Simulation summary

- LiCu3Al4O8 (C2): PBEsol unit-cell parameter a 7.450 Å, cell length b 7.562 Å, c 6.394 Å, ρ 3.997 g/cc, mean distance to the closest neighbouring atom 1.804 Å, conventional-cell β 90.09 degrees
- NaSrIn3P4 (P-43m), +2% biaxial strain in the (001) plane: r2SCAN volume per atom 28.2 Å³ per atom
- HfZrSi4N6 (P3m1): PBEsol volume per atom 10.4 Å³ per atom
- Heusler ZrCu2Al: MACE-MPA-0 (machine-learned potential) volume per atom 15.2 Å³ per atom
- RbCoZn3F9 (P1): r2SCAN largest atomic spin magnetic moment 2.770 μ_B
- hcp copper: PBEsol (remark: without LO-TO splitting) maximum zone-center phonon frequency (no LO-TO splitting) 260 cm^-1
- wurtzite indium antimonide: SevenNet-l3i5 (machine-learned potential) (remark: without LO-TO splitting) maximum zone-center phonon frequency (no LO-TO splitting) 156 cm^-1 [observed: InSb (zinc blende, F-43m): highest zone-centre phonon = 180 cm⁻¹ (Raman spectroscopy)]
- Ru4GeSi3 (R3), +3.6% biaxial strain in the (11-20) plane: r2SCAN min. optical phonon freq. at Γ (imag. as negative) 139.8 cm^-1
- Mn4Co4CN (P4/mmm): MACE-MPA-0 (machine-learned potential) heat of formation 0.01 eV/atom
- Cs2AgAlCl6 (Fm-3m): PBE0 theoretical direct band gap 4.416 eV
- InBPAs (P3m1), +0.8% biaxial strain in the (10-10) plane: PBEsol volume per atom 19.3 Å³ per atom
- spinel nickel indium sulfide: MACE-MPA-0 (machine-learned potential) (remark: not the ground state) volume per atom 20.7 Å³ per atom
- HfVS4 (P-6m2), spins alternating (10-10) planes: PBE+D3(BJ) near-Fermi-level density of states (DOS, window half-width ≈ 0.4 eV) 0.481 states/eV per atom, largest atomic spin magnetic moment 0.288 μ_B, energy relative to the solution obtained from ferromagnetic initial spins 43.67 meV per V atom
- Ca2Sb (I4/mmm), on the lattice of Ca2Bi: PBE mean distance to the closest neighbouring atom 3.268 Å, avg. NN distance at the Sb site (9 neighbors) 3.407 Å
- Cd2HgS2Se (P3m1), +0.8% biaxial strain in the (0001) plane: r2SCAN strain energy 0.813 meV/atom, mean in-plane stress σ∥ (positive = tensile) 0.726 GPa
- CoNiO2 (P2/m), -1% biaxial strain in the (010) plane: PBE mean in-plane stress σ∥ (positive = tensile) -2.782 GPa